First-principles data

Experiment gives MgO2 (Pa-3) an optical gap of 4.41 eV (nanostructure, UV-Vis absorption). According to HSE, magnesium peroxide (Pa-3) (-1.5% biaxial strain in the (001) plane, other dimensions held) has a calculated smallest direct gap of 6.589 eV. According to r2SCAN+D3(BJ), magnesium selenate (I-4) has a calculated smallest direct gap of 4.979 eV. According to HSE, GaIn3PAs3 (Cm) has a calculated smallest direct gap of 0.607 eV. In the lab, BN (hexagonal (layered), P63/mmc) shows a smallest direct gap of 6.42 eV (film, 300 K, photocurrent excitation spectroscopy). At the HSE level, hexagonal boron nitride (-1.5% uniaxial strain along [1-100]) shows a calculated smallest direct gap of 6.038 eV. In the lab, unstrained BaO (NaCl type, Fm-3m) shows a smallest direct gap of 3.98 eV (single crystal, 2 K, direct gap at X point). At the DSH level, rocksalt barium oxide (Fm-3m) (+0.8% uniaxial strain along [001]) shows a calculated smallest direct gap of 4.599 eV. At the HSE level, B4N2PAs (P3m1) shows a calculated smallest direct gap of 1.446 eV. According to HSE, BaMgAsBr (P4/nmm) (+1% biaxial strain in the (110) plane) has a calculated smallest direct gap of 2.006 eV, a strain energy per atom of 1.250 meV atom⁻¹ and an average in-plane stress (tensile positive) of 0.668 GPa. At the sX-LDA level, Sr2Mn2OTe2F2 (I4/mmm) (-1% uniaxial strain along [110]) shows a calculated smallest direct gap of 2.744 eV and a maximum atom-resolved spin moment of 4.661 μB. According to HSE, La2TeH4 (R-3m) has a calculated smallest direct gap of 2.873 eV and a hole effective mass (harmonic mean over directions) of 0.608 m_e. Experiment gives ZnSe (F-43m) a band gap of 2.7 eV (p-type). At the LDA level, cubic zinc selenide (+0.75% uniaxial strain along [110]) shows a calculated smallest direct gap of 1.005 eV. At the LDA level, K2HgSnTe4 (I-42m) shows a calculated smallest direct gap of 0.428 eV. According to GGA-PBEsol, HfZr2TiO8 (P-42m) has a calculated smallest direct gap of 3.444 eV. According to HSE, CsKNa2Se2 (P4mm) has a calculated smallest direct gap of 2.910 eV. According to LDA, Tl2H2I3Br (Fmm2) (+1% biaxial strain in the (001) plane, other dimensions held) has a calculated smallest direct gap of 1.307 eV. At the HSEsol level, tantalum nitride (I41md) (+0.8% biaxial strain in the (001) plane) shows a calculated smallest direct gap of 1.282 eV. At the DD-RSH-CAM level, stannane (C2/c) (at 3 GPa) shows a calculated smallest direct gap of 6.707 eV. According to HSE, Hg2Zn2SSe3 (R3m) has a calculated smallest direct gap of 0.596 eV. As measured, unstrained SiO2 (P42/mnm) has an optical gap of 8.75 eV (single crystal, 290 K, optical absorption threshold). At the PBEsol+D3 level, silica (Ibam) (-3.6% uniaxial strain along [100]) shows a calculated smallest direct gap of 5.974 eV. At the GGA-PBEsol level, CdZn3S3Se (R3m) (+1.5% shear strain between [0001] and [11-20]) shows a calculated smallest direct gap of 1.196 eV. At the HSE06+D3(BJ) level, Lu2PbI2 (R-3m) (-2.25% biaxial strain in the (0001) plane, other dimensions held) (remark: doubtful: the gap is so narrow that the bands may be crossed or inverted) shows a calculated smallest direct gap of 0.827 eV. At the r2SCAN+rVV10 level, YBi3O4Se2 (Amm2) (+1% biaxial strain in the (001) plane) shows a calculated smallest direct gap of 2.181 eV. According to r²SCAN, magnesium metavanadate (C2/m) (+0.8% biaxial strain in the (001) plane) (remark: doubtful: this method may have relaxed the cell to another structure than the given one) has a calculated smallest direct gap of 3.108 eV. According to HSE, NaGaSe2 (I-42d) has a calculated smallest direct gap of 2.820 eV. At the GGA-PBEsol level, Ba2ZnO3 (Immm) (on the lattice of Sr2ZnO3) shows a calculated smallest direct gap of 0.245 eV.